Computed values

## (201) Ag₂Au₅ surface [C2/c]
RPBE results
adsorption energy of H by RPBE: 0.268 eV
adsorption energy of CO by RPBE: -0.06 eV
adsorption energy of H less that of CO by RPBE: 0.32 eV

## BaGeTeO₆ [P312]
r2SCAN meta-GGA results
net magnetic moment: 0.00 μB/atom

## Y3Ni2Zn9 [Immm], (001) surface, no spin
r2SCAN meta-GGA results
surface energy: 1.13 J/m2

## Ca₃PtSb₂ [Pnma], H interstitial defect
the study of a defect (r²SCAN+rVV10, against HSE06's band edges) results
defect's formation energy in mid-gap, under the growth that favours it: 0.47 eV

## SnTe₈Se₇O₃₂ [P1]
r²SCANh results
net magnetic moment: 0.00 μB/atom

## Mo₁₁RuSi₂₄ [P1]
r2SCAN meta-GGA results
bulk modulus: 219 GPa

## Pb15TiO17 [Pmm2]
the study of doping limits (r²SCAN+rVV10, against HSE06's band edges) results
n-type doping limit below the conduction-band bottom: -0.37 eV

## Pd₅GaP [P4/mmm]
r2SCAN meta-GGA results
volume: 14.8 Å³/atom

## Fe₂CoGe [Pmmn]
r2SCAN meta-GGA results
formation energy: -0.03 eV/atom

## In2Ge2O7 [Fd-3m]
r²SCAN+rVV10 results
volume: 10.4 Å³/atom
observed: In2Ge2O7 (C2/m): volume 12.73 Å³/atom (300 K, diffraction)

## Pd7Ag6 [R-3m], (0001) surface
RPBE results
remark: on the first side of (0001), next to Ag and Pd
barrier to splitting gaseous O2 in RPBE: 0.52 eV
energy of O2's fragments side by side in RPBE: 0.41 eV
transition-state energy for splitting O2 in RPBE: 0.523 eV

## (001) Tb₂Pt₉Ge₃ surface [C2/c]
r2SCAN meta-GGA results
surface energy: 1.40 J/m2

## Rb3AlO3 [C2/m]
r2SCAN meta-GGA results
density: 4.04 g/cm³
energy above competing phases: -62 meV/atom
cohesive energy: 4.16 eV/atom

## (111) MAB phase Mn₂AlB₂ surface [Cmmm]
r2SCAN meta-GGA results
work function: 4.77 eV

## (001) Cu₂CdSnTeSe₃ surface [Cm]
r²SCAN+rVV10 results
surface energy: 0.40 J/m2

## Y₆CoBi₂ [P6̄2m]
r2SCAN meta-GGA results
mean energy of a set of vacancies: 1.49 eV

## CaBi₂O₆ [P3̄1m]
HSE06 hybrid DFT results
calculated least direct gap: 3.08 eV
calculated band gap with spin-orbit coupling: 2.86 eV
density: 6.96 g/cm³
energy above competing phases: 36 meV/atom

## Ti4AlC3 [P63/mmc], (10-11) surface
r2SCAN meta-GGA results
surface energy: 2.32 J/m2

## CaAg₃Ga₂ [Cmmm]
r2SCAN meta-GGA results
formation energy: -0.25 eV/atom

## ThNiAl [P-62m]
r2SCAN meta-GGA results
mean energy of a set of vacancies: 1.85 eV

## SrNi3B [Imma]
r2SCAN meta-GGA results
density: 6.22 g/cm³
energy above competing phases: 28 meV/atom
cohesive energy: 4.60 eV/atom
states at Fermi level: 0.39 per eV per atom

## (101̄) DyMo₄Tc₂Se₈ surface [P1̄]
the study of adsorption in HSE06 (starting from r²SCAN's structures) results
adsorption energy of H by HSE06: -0.42 eV

## Ba₂LaTaO₆ [C2/m]
r2SCAN meta-GGA results
density: 7.08 g/cm³
energy above competing phases: -31 meV/atom
cohesive energy: 6.68 eV/atom

## HgCdTeS [R3m], H interstitial defect
r²SCAN+rVV10, against HSE06's band edges results
formation energy of interstitial H⁺ at the valence-band top: 0.95 eV